First-principles data

trigonal Sn$_{3}$N$_{4}$ (space group P31c) by LDA → computed smallest direct gap 0.282 eV [measured: Sn3N4 (γ, spinel, Fd-3m): band gap = 1.6 eV (direct, approximate)]
MgScTe₂I (space group I4̄m2) by LDA → hole mass (harmonic mean over directions) 0.900 m_e
Ag2HgV2O7 (space group P-421m) by r2SCAN → net moment 0.00 μB per atom
monoclinic BeCd$_{4}$Zn$_{3}$Se$_{8}$ (space group Pm) by MACE-MPA-0+D3(BJ) (machine-learned potential) → energy of formation -0.60 eV per atom
β-Ga$_{2}$O$_{3}$, uniaxial [010] strain of +3% by PBEsol → energy relative to the unstrained cell 7.262 meV/atom, uniaxial stress, positive in tension 7.115 GPa
trigonal Ti$_{3}$Ta$_{5}$C$_{4}$ (space group P3m1), -3% biaxial strain parallel to (0001) by SCAN → density of states within about 0.4 eV of the Fermi level 0.578 states/eV per atom
rhombohedral In$_{2}$GaAlO$_{6}$ (space group R3), +1.6% biaxial strain parallel to (0001) by PBEsol+D3(BJ) → computed band gap 1.58 eV
CdHgSeTe (space group Pmm2) by r2SCAN (remark: doubtful: the gap is so narrow that the bands may be crossed or inverted) → computed smallest direct gap 0.086 eV
cubic NbFeSb (space group F$\bar{4}$3m) by GW (G0W0@LDA) → computed band gap 0.30 eV [measured: band gap = 0.51 eV (at an unstated temperature, from high-temperature transport measurements)]
MoReS$_{4}$, two-dimensional (2D) nanosheet, same cell size and shape as MoReSe$_{4}$ by PBEsol → computed band gap 0.00 eV
MgSn5O6 (space group P4mm), +1.5% biaxial strain in the (001) plane by PBE+D3(BJ) → mean electron mass 0.34 electron masses
tetragonal Sr$_{2}$NbTiO$_{6}$ (space group P4/mmm), -1% biaxial strain parallel to (001) by PBEsol → volume 12.2 Å³ per atom
rhombohedral Ni$_{3}$FeSi$_{4}$ (space group R3) by PBEsol → computed band gap 0.00 eV
Pb2SSe (space group Fd-3m) by PBEsol → energy of formation -0.55 eV per atom
double perovskite Sr2AlTaO6 (space group Fm-3m) by MACE-MPA-0 (machine-learned potential) → volume 12.1 Å³ per atom
rhombohedral Ge$_{7}$Si$_{3}$ (space group R3m) by PBE (remark: doubtful) → mean electron mass 0.13 electron masses
monoclinic HfZrO$_{4}$ (space group P2$_{1}$/m), +2% biaxial strain parallel to (001) by PBEsol → hole mass (harmonic mean over directions) 1.211 m_e, energy relative to the unstrained cell 7.196 meV/atom, mean in-plane stress, positive in tension 5.307 GPa
tetragonal La$_{2}$ScAlO$_{6}$ (space group I4/m) by MACE-MPA-0 (machine-learned potential) → lowest optical phonon at the zone centre (negative if imaginary) -121.0 cm⁻¹
orthorhombic Co$_{2}$AlO$_{4}$ (space group Imma) by SevenNet-0 (machine-learned potential) (remark: not the ground state) → volume 10.2 Å³ per atom
rhombohedral GaP (space group R$\bar{3}$m) by GFN1-xTB (tight binding) → bulk modulus 60 GPa [measured: GaP (F-43m): bulk modulus = 89.8 GPa (adiabatic, ultrasonic)]
willemite-II Si3N4 (space group I-43d) by r2SCAN (remark: without LO-TO splitting) → top optical phonon 945 cm⁻¹ [measured: Si3N4 (beta, P63/m): highest zone-centre phonon = 1045 cm⁻¹ (ceramic, 300 K, micro-Raman)]
orthorhombic AuNi$_{3}$Sn$_{4}$ (space group Pmma), same cell size and shape as AuCu$_{3}$Sn$_{4}$ by r2SCAN → mean distance to the nearest neighbour 2.632 Å, mean distance from the Ni site to its 8 nearest neighbours 2.661 Å
AgCrSSe (space group R3m), +1.5% uniaxial strain along [0001] by LDA → net moment 0.75 μB per atom
tetragonal HfSn$_{3}$O$_{8}$ (space group I$\bar{4}$2m) by PBEsol → density 8.111 g/cm³, mean distance to the nearest neighbour 2.024 Å, lattice constant a 5.044 Å, lattice constant c 10.66 Å, mean distance from the Sn site to its 4 nearest neighbours 2.026 Å